First-principles data

Calculations on cubic HfSe2 (Pa-3) with CHGNet 0.3.0+D3(BJ) (machine-learned potential) yield an average volume per atom of 23.3 Å³ per atom.
With DFT-PBE, we obtain for orthorhombic ZrTi9Ge6 (Amm2) (P = 9 GPa) an average volume per atom of 15.7 Å³ per atom.
Calculations on trigonal Ga3P2As (P3m1) with r2SCAN+rVV10 yield an average volume per atom of 20.9 Å³ per atom.
When Cs2NaAlF6 (R-3m) is measured, the volume is 16.46 Å³/atom (diffraction). Calculations on Cs2NaAlF6 (Fm-3m) with DFT (LDA) yield an average volume per atom of 14.7 Å³ per atom.